DFT results

ordered In₀.₅Ga₀.₅N in Cm, monoclinic, biaxially strained by +2.4% in the (010) plane; PBEsol; strain energy per atom: 13.74 meV/atom; mean in-plane stress (negative in compression): 7.167 GPa
PbNbO₃ (lead niobium oxide) in Pm3̄m, cubic; PBEsol; electronic density of states near the Fermi level (within about 0.2 eV): 0.389 states/eV per atom
Mo-Ru-Cu-Al compound Mo₂RuCuAl₈ in Pmm2, orthorhombic, biaxially strained by -2% in the (001) plane; r2SCAN; largest Ru–ligand distance in the first coordination shell: 2.726 Å; out-of-plane strain ε⊥ for the (001) orientation: 0.732 %
3C-SiC in F-43m, -2% biaxial strain in the (001) plane; MS2; volume per atom: 10.1 Å^3/atom [expt.: unstrained SiC (F-43m): volume 10.35 Å³/atom (diffraction)]
Al₃PAs₂ in P3m1, trigonal; PBE+D3(BJ); harmonic mean of the directional hole effective masses: 0.279 m0; isotropic shear modulus μ (Hill approximation): 43.81 GPa; isotropic Young's modulus in the Voigt–Reuss–Hill (VRH) scheme: 110.5 GPa; stiffness matrix element C11: 144.0 GPa; stiffness matrix element C12: 48.04 GPa
SbNbS₄ in I4̄, tetragonal; r2SCAN+D3(BJ); volume per atom: 28.1 Å^3/atom
SbTiNbO6 in P-1, +0.5% biaxial strain in the (001) plane; r2SCAN; harmonic mean of the directional hole effective masses: 1.074 m0; strain energy per atom: 0.305 meV/atom; mean in-plane stress (negative in compression): 1.117 GPa
alpha-CsSO₂F, biaxially strained by -2% in the (001) plane; PBE0@PBE; calculated Eg (direct): 7.057 eV
Sr6Cr5O15 in C2; PBE+U; formation energy: -2.69 eV atom⁻¹
SnGe₂Te₃ in P3̄m1, trigonal, biaxially strained by -1% in the (0001) plane; PET-OMat-S (machine-learned potential); volume per atom: 28.6 Å^3/atom
BaCoAlF7 in C2/c; PBE+U; maximum spin magnetic moment on a single atom: 2.780 Bohr magnetons
HfTi₅N₆ (hafnium titanium nitride) in C2/m, monoclinic, biaxially strained by +0.8% in the (010) plane; RPBE; volume per atom: 10.4 Å^3/atom
K5AuCS in R3m; SevenNet-0 (machine-learned potential); volume per atom: 40.5 Å^3/atom
MoVS₂Te₂ in P3m1, trigonal; PBE+D3(BJ); magnetization M: 0.12 μB per atom
ZrTa₃Si₄C₈ in I4̄m2, tetragonal; PBEsol; formation energy: 0.17 eV atom⁻¹
Zn₂HfSnO₆ (zinc hafnium tin oxide) in R3, rhombohedral, biaxially strained by +1.6% in the (101̄0) plane; PBE; strain energy per atom: 3.959 meV/atom; mean in-plane stress (negative in compression): 3.469 GPa